L12 LaPb3 (space group Pm-3m), (110) surface by r2SCAN → work function 3.68 eV
Al$_3$CaLa$_2$O$_9$ (space group P$\bar{3}$c1) by r2SCAN → density 5.62 g/cm³, energy above competing phases 41 meV/atom, cohesive energy 6.45 eV/atom, states at Fermi level 0.33 per eV per atom
Li$_3$N (space group Pm$\bar{3}$m), H$_{i}$ center by a hydrogen-like model (on r2SCAN's band mass) (remark: a hydrogen-like estimate) → defect's donor level, below the conduction-band bottom 0.13 eV, defect's deepest level, from the nearer band edge 0.13 eV
Sb15IF48 (space group Cm), (010) surface by r2SCAN+rVV10 → surface energy 0.42 J/m2
Cr$_5$MgS$_8$ (space group I$\bar{4}$m2) by HSE06 → computed band gap 1.25 eV
MoS$_2$ (space group P6$_3$/mmc), (0001) facet by r2SCAN+rVV10 → semilocal electron affinity 4.49 eV, semilocal ionisation energy 5.27 eV [lab value: MoS2 (2H monolayer, P63/mmc): ionisation energy 6.02 eV (monolayer, UPS); MoS2 (P63/mmc): electron affinity 4 eV]
CaLu$_2$S$_5$SeZr (space group Cm) by r2SCAN → bulk modulus 44 GPa
Ca$_4$CsNb$_5$O$_{20}$W (space group P$\bar{1}$) by r2SCAN → mean surface energy of the equilibrium shape 0.38 J/m², share of the equilibrium shape on its main form of face 67 %, flatness of the equilibrium shape 4.35, elongation of the equilibrium shape 1.03, sphericity of the equilibrium shape 0.64, formation energy of a 5 nm particle -2.922 eV per atom
Al$_5$Co$_{24}$ (space group I$\bar{4}$3m), (110) facet by r2SCAN → surface energy 2.21 J/m2
LaMoO4 (space group P21/c) by r2SCAN+U → volume 13.5 Å³/atom
LaMgSn (space group Pnma) by r2SCAN → bulk modulus 54 GPa
AsPtSb (space group P2$_1$3) by r2SCAN+rVV10 → magnetic moment 0.00 μB/atom
SiTe (space group R3m) by HSE06 → computed least direct gap 0.36 eV
Ir$_4$KSi$_3$ (space group P4/mmm) by r2SCAN → magnetic moment 0.00 μB/atom
BaHfKO$_6$W (space group F$\bar{4}$3m), V$_{O}^{×}$ center by r2SCAN → change of the net moment by a vacancy 0.13 μB
LiZr2Nb2Ge2O (space group P4/nmm) by PBEsol → bulk modulus 120 GPa
CuI$_2$LiMg$_2$Te$_2$ (space group P$\bar{4}$2$_1$m) by HSE06 → formation energy -0.94 eV/atom
CuTcO4 (space group P3121) by r2SCAN+U+rVV10 → volume 15.0 Å³/atom
HfTa3Si2 (space group Cmmm) by r2SCAN → magnetic moment 0.00 μB/atom
NiZn$_4$ (space group Im$\bar{3}$m), (411) facet, no spin by r2SCAN → surface energy 1.13 J/m2
AlHfMo$_8$ (space group C2/m) by r2SCAN → bulk modulus 228 GPa
Al$_{10}$FeMo$_9$O$_{30}$ (space group P1) by r2SCAN+U → computed band gap with spin-orbit coupling 1.53 eV
rock-salt NbC (space group Fm-3m) by r2SCAN → density 7.74 g/cm³, cohesive energy 7.66 eV/atom, states at Fermi level 0.35 per eV per atom [lab value: density 7.8 g/cm³ (298 K), cohesive energy 1570 kJ/mol (B1)]
Mg$_{23}$Mo$_8$O$_{48}$Os (space group P1) by HSE06 → formation energy -2.37 eV/atom